1. Cu₃Al in I4/mmm: PBEsol volume per atom 12 Å3/atom
2. TiNbS3 in R-3: r2SCAN volume per atom 18 Å3/atom
3. CoAl₃O₆ in R3: r2SCAN+U volume per atom 9 Å3/atom
4. Li₆Os₈Rh₇ in P3̄m1: r2SCAN volume per atom 14 Å3/atom
5. ordered Mg₀.₅Zn₀.₅SiP₂ in C2: r2SCAN+rVV10 volume per atom 20 Å3/atom
6. VCrPdAu in I4̄m2: r2SCAN volume per atom 15 Å3/atom
7. NaBiW₂O₈ in P1̄: r2SCAN volume per atom 13 Å3/atom
8. HgBSe in R3̄m: r2SCAN+rVV10 volume per atom 20 Å3/atom
9. Al₄C₃ in P3̄m1: r2SCAN volume per atom 11 Å3/atom [measured: Al4C3 (R3m): volume 11.39 Å³/atom (diffraction)]
10. CdGa₄ON₄ in P3m1, NSP calculation: r2SCAN volume per atom 12 Å3/atom
11. ordered W₀.₅Mo₁.₅N₃ in P6₃/mcm: r2SCAN volume per atom 11 Å3/atom
12. Cu₃Au₂ in I4/mmm: r2SCAN+rVV10 volume per atom 14 Å3/atom
13. TlLuAu₂Br₆ in P1: HSEsol volume per atom 35 Å3/atom
14. MgAlO(BO₃) in C2/m: r2SCAN volume per atom 9 Å3/atom [measured: MgAlO(BO3) (Pnma): volume 8.66 Å³/atom (diffraction)]
15. Ti₄VC₅ in I4/m: PBEsol volume per atom 10 Å3/atom
16. ordered Bi₂Te₁.₅S₁.₅ in R3m: HSE06+D3 volume per atom 28 Å3/atom